First-principles data

We ran DFT-PBEsol on ScF3 (space group Pm-3m) (uniaxially strained by -2% along [110]) (remark: without LO-TO splitting) and found that its highest phonon wavenumber at q = 0 (without LO–TO splitting) is 471 cm⁻¹. Measurements on unstrained ScF3 (Pm-3m) find a highest zone-centre phonon of 520 cm⁻¹ (powder, infrared absorption band).
When GaPt2CaSi (space group P4/nmm) is calculated with MACE-MPA-0 (machine-learned potential) (remark: without LO-TO splitting), the highest phonon wavenumber at q = 0 (without LO–TO splitting) is 351 cm⁻¹.